compound	space group	system	theory	remark	result	experiment
Ag₆SO₆	R-3, No. 148	-	DFT (r2SCAN)	doubtful: the gap is so narrow that the bands may be inverted	hole conductivity effective mass (directional harmonic mean) 1.570 m0	-
FePt₂Ni	P4/mmm, No. 123	-1% uniaxial strain along [100]	DFT (PBEsol)	doubtful	⟨v_F⟩ 3.071 10⁵ m/s	-
K₂ZrTiO₆	Cm, No. 8	+0.8% uniaxial strain along [100]	hybrid DFT (HSE06)	-	effective mass of electrons 1.48 m0	-
TaMn4Mo5	P4/mmm	-	DFT (PBEsol)	without LO-TO splitting	maximum zone-center phonon frequency (no LO-TO splitting) 249 1/cm	-
C₃BrN	P2₁/m, No. 11	at 2 GPa	PET-MAD-S 1.6+D3(BJ) (machine-learned potential)	-	mean atomic volume 16.4 Å³ per atom	-
Li₂N₂C₂SO	Pm, No. 6	-	TASK	-	computed minimum direct energy gap 5.358 eV	-
ZrPt₂Se₆	P-31m, No. 162	-	rev-vdW-DF2	doubtful	hole conductivity effective mass (directional harmonic mean) 0.597 m0	-
MnSiAl2	I4/mmm	-	DFT (LDA)	doubtful	frequency of the lowest Γ-point optical mode (negative values denote imaginary frequencies) 197.1 1/cm	-
Fe₅Pt₄Pd	Pmmm, No. 47	-	DFT (PBEsol)	-	ρ 14.49 g/cm3; mean NN distance 2.650 Å; a-axis length 2.681 Å; unit-cell parameter b 3.713 Å; c-axis lattice parameter 13.42 Å; ⟨d⟩ from the Pd site to its 12 NNs 2.667 Å	-
V₂Ta₃Nb₂C₇	R3m, No. 160	+2.4% uniaxial strain along [0001]	DFT (LDA)	-	average DOS within approximately ±0.4 eV of the Fermi level 0.419 states/eV per atom	-
Sc₃Zr₂N₄	R-3m, No. 166	-	N12	-	formation energy -1.58 eV atom⁻¹	-
Cu₃SbS₄	P-43m, No. 215	-3% biaxial strain in the (110) plane, other dimensions held	DFT (r2SCAN)	-	computed bandgap energy 0.00 eV	unstrained Cu3SbS4 (famatinite, I-42m): band gap = 0.74 eV (298 K)
Pd₅AuBi₄	Immm, No. 71	+2.25% shear strain between [010] and [001]	rev-vdW-DF2	-	computed bandgap energy 0.00 eV	-
Pt₂Ni₃Al₅	P4/mmm, No. 123	-	DFT (r2SCAN)	-	formation energy -0.81 eV atom⁻¹	-
scheelite-type scandium vanadate	I4₁/a, No. 88	-	DSH	-	computed bandgap energy 4.96 eV	ScVO4 (I41/amd): optical gap = 3.49 eV (77 K, lowest band of the luminescence excitation spectrum)
Ta₃Pt₄Cu	Pmmm, No. 47	-	MACE-MPA-0 (machine-learned potential)	-	B_0 241 GPa	-
W2CrTe4Se2	P3m1	-	DFT (r2SCAN)	-	computed bandgap energy 0.00 eV	-
CoGeO3	R32	no spin	rSCAN	-	computed bandgap energy 0.00 eV	-
AlB2-type titanium diboride	P6/mmm, No. 191	+1.12% shear strain between [1-100] and [11-20]	DFT (LDA)	-	average DOS within approximately ±0.2 eV of the Fermi level 0.126 states/eV per atom; strain energy E_s 1.018 meV per atom; tangential stress 3.567 GPa	-
Cu4AgAl5	P4/mmm	+2.4% uniaxial strain along [110]	hybrid DFT (HSE06)	-	mean atomic volume 14.2 Å³ per atom	-
SnTiCl₆	Fm-3m, No. 225	-	DFT (LDA)	-	hole conductivity effective mass (directional harmonic mean) 0.327 m0; isotropic shear modulus μ (Hill approximation) 10.22 GPa; polycrystalline Young's modulus (Hill) 28.12 GPa; C11 96.03 GPa; C12 8.29 GPa	-
Cd₂OTe	I-42d, No. 122	+1.5% biaxial strain in the (100) plane	PET-OMAD-S (machine-learned potential)	-	strain energy E_s 1.092 meV per atom; mean in-plane stress (negative in compression) 0.553 GPa	-
SnC2N4	Pn-3m	-	B1WC	-	mean atomic volume 27.4 Å³ per atom	-
Al₃Si₅N₉O	Pbcm, No. 57	-	DFT (r2SCAN)	-	computed minimum direct energy gap 2.249 eV	-